First-principles data

According to AM05, FeTi (space group Pm-3m) has a polycrystalline shear modulus G of 104 GPa, an orientation-averaged Young's modulus of 267 GPa, a ν (polycrystalline) of 0.288, an elastic modulus C11 of 419 GPa, an elastic modulus C12 of 106 GPa and an elastic modulus C13 of 106 GPa. Experiment gives it a C11 of 310 GPa (B2 (CsCl type), ultrasonic resonance and velocity) and a C12 of 86 GPa (B2 (CsCl type), ultrasonic resonance and velocity).